| crystal | symmetry | system | functional | volume [Å³ per atom] | experiment |
|---|---|---|---|---|---|
| VNbTa2C3 | Cm | - | DFT (PBEsol) | 12 | - |
| SrCsP | P4/nmm | - | r2SCAN+D4 | 39 | - |
| NaCs2NF6 | Fm-3m | - | SevenNet-0 (machine-learned potential) | 16 | - |
| AlMg2NaSeS3 | Cm | +1% biaxial strain in the (010) plane | PET-OMat-S (machine-learned potential) | 24 | - |
| ZrCu | Cm | - | MEAM (force field) | 17 | - |
| Ir2CrHf | P2/m | - | DFT (PBEsol) | 15 | - |
| tetragonal SZO | - | at 6 GPa | DFT (r2SCAN) | 13 | SrZrO3 (Pnma) at ambient pressure: volume = 13.79 Å³/atom (diffraction) |
| KCsS | Pnma | - | MS-PBEl | 37 | - |
| Fe6GaGe | P-6m2 | -3% biaxial strain in the (0001) plane | WC | 11 | - |
| AgCuCo | I4mm | at 8 GPa | DFT (r2SCAN) | 13 | - |
| Al2Cu4Y | I4/mmm | -2.4% biaxial strain in the (001) plane | GAM | 15 | - |
| Sn2In2Au5 | P-3m1 | - | DFT (PBEsol) | 21 | - |
| V5Ir | Cmmm | - | PET-OMAD-S (machine-learned potential) | 13 | - |
| Ni2Co2Fe3Mn3 | P4mm | -1.5% biaxial strain in the (001) plane | SevenNet-l3i5 (machine-learned potential) | 11 | - |
| Zr3SiO8 | I-42m | - | DFT (r2SCAN) | 11 | - |
| SnSiO4 | Cc | - | DFT (r2SCAN) | 16 | - |